DFT results

Task: estimate the HSE result for Al2S4Zn (I-4, tetragonal).
Answer: calculated least direct gap 4.29 eV

Task: estimate the r2SCAN linear response result for Cr2CuFe3S8 (Imm2, orthorhombic).
Answer: Curie-Weiss temperature by linear response -924 K

Task: estimate the vdW-DF-cx result for LiSnN (R3m).
Answer: density 5.10 g/cm³ and energy above competing phases 32 meV/atom

Q: What does HSE give for Cl6PdSe2 (P-1, triclinic)?
A: The calculated band gap is 2.7 eV.

Q: What does r2SCAN+rVV10 give for AgBrHgO (P21/c, monoclinic)?
A: The calculated band gap is 1.0 eV.

Task: estimate the r²SCAN result for Ni4SnY (P6/mmm, hexagonal).
Answer: largest atomic moment 0.20 μB, magnetisation 0.07 T, size of the spin polarisation at Fermi level 3 % and lead of parallel spins over the best other order 2 meV per magnetic atom

Task: estimate the r2SCAN+rVV10 result for BiMn5Te8 (P3m1, trigonal).
Answer: largest atomic moment 4.45 μB, magnetisation 0.00 T and lead of parallel spins over the best other order -124 meV per magnetic atom

Task: estimate the r²SCAN result for Ba2K2O9Te2 (P-3m1, trigonal).
Answer: density 5.52 g/cm³, energy above competing phases 121 meV/atom and cohesive energy 4.25 eV/atom

Task: estimate the r²SCAN result for Ta2TcN2 (I4/mmm).
Answer: volume 11 Å³ per atom

Task: estimate the r²SCAN result for Al2SiO2N2 (Pm).
Answer: formation energy -2.2 eV per atom

Task: estimate the r²SCAN result for BeCuP2Sc (P3m1, trigonal).
Answer: density 3.99 g/cm³, energy above competing phases -29 meV/atom, cohesive energy 4.55 eV/atom and states at Fermi level 0.05 per eV per atom

Task: estimate the r²SCAN result for RbNdBeO3 (P63/mmc).
Answer: volume 16 Å³ per atom

Q: What does r²SCAN give for AlGeO6Sb (P42nm, tetragonal)?
A: The magnetic moment is 0.0 μB per atom.

Task: estimate the HSE result for Br8MgSn3 (R-3m, rhombohedral).
Answer: calculated least direct gap 2.81 eV

Task: estimate the r2SCAN+rVV10 result for Ti5Sn2Se12 (C2/m).
Answer: magnetic moment 0.0 μB per atom

Task: estimate the DFT-LDA result for Co3NbV2 (R3m, rhombohedral).
Answer: density 8.68 g/cm³ and states at Fermi level 1.15 per eV per atom

Task: estimate the r2SCAN+D4 result for STeW (R3m, rhombohedral).
Answer: calculated excess of a free layer's least direct gap over its band gap 0.35 eV, depth of a free layer's highest filled level below the vacuum's 5.14 eV, step in the vacuum level across a free layer 1.48 eV, calculated excess of a free layer's band gap over the crystal's 0.53 eV and net moment of a free layer 0 μB per nm²

Task: estimate the r²SCAN result for B2Ni3Sc (P6222, hexagonal).
Answer: density 6.64 g/cm³, energy above competing phases 18 meV/atom, cohesive energy 5.60 eV/atom and states at Fermi level 0.68 per eV per atom

Q: What does r²SCAN give for Heusler AlNi2Zr?
A: The density is 6.95 g/cm³, the cohesive energy is 5.25 eV/atom and the states at Fermi level is 0.78 per eV per atom.

Q: What does an optimally tuned hybrid (PBE-based) give for Br2CsCu (C2/c, monoclinic)?
A: The tuned share of exact exchange at short range is 31.3 % and the spread of the Wannier function that it's tuned on is 1.91 Å².

Q: What does r²SCAN give for NSeU (Cmce, orthorhombic)?
A: The formation energy is -1.5 eV per atom.

Task: estimate the r²SCAN result for Al4Fe5 (I4/mmm, tetragonal).
Answer: largest atomic moment 2.82 μB, magnetisation 1.25 T, size of the spin polarisation at Fermi level 39 % and lead of parallel spins over the best other order 119 meV per magnetic atom

Q: What does r²SCAN give for CuH2Rh2U3Zn3 (P-62m, hexagonal)?
A: The formation energy is -0.3 eV per atom.

Task: estimate the r2SCAN+rVV10 result for Mn3Cl2 (R-3m).
Answer: volume 19 Å³ per atom

Task: estimate the r²SCAN result for AgPbIrF6 (P312).
Answer: magnetic moment 0.0 μB per atom

Q: What does r²SCAN give for ordered chalcopyrite P2SnZn?
A: The electronic permittivity by r2SCAN is 10.50.
Experimentally, P2SnZn (I-42d) has an electronic permittivity of 8.08 (chalcopyrite, 300 K).

Task: estimate the r2SCAN+rVV10 fit to orders result for LiMnSb (P4/nmm, tetragonal) (transition: Néel).
Answer: Curie-Weiss temperature by the fit to orders -1431 K

Task: estimate the GGA-PBE result for Sr3EuS4 (Pm-3m).
Answer: magnetic moment 0.9 μB per atom

Task: estimate the G₀W₀@r2SCAN result for BaCd2P2 (P-3m1, trigonal) (start: r²SCAN).
Answer: least direct gap by G0W0 from r2SCAN 1.54 eV and excess of the least direct gap over the band gap by G0W0 from r2SCAN 0.00 eV
Experiment gives it a band gap of 1.46 eV (powder, photoluminescence).

Q: What does GGA-PBE give for NbMnSb (F-43m)?
A: The volume is 18 Å³ per atom.

Task: estimate the r2SCAN with independent particles and HSE06's gap result for B2O3 (Fdd2) (gap: HSE06, wavelength: 589, thickness: 500).
Answer: electronic permittivity by independent particles 2.40

Q: What does HSE give for AsCuLi2 (F-43m, cubic)?
A: The calculated band gap is 1.4 eV.